compound, symmetry, measured, functional, remark, result
orthorhombic CdSnO₃, -, band gap = 3.0 eV (powder), G0W0 with the Wannier-Mott model (from r2SCAN), with the binding by the Wannier-Mott model, calculated G0W0+BSE optical gap 2.72 eV; lowest zero-momentum exciton energy EX (G0W0/BSE) 2.72 eV
NdZrSb, "I4/mmm, no. 139", -, r2SCAN, -, compression modulus 77 GPa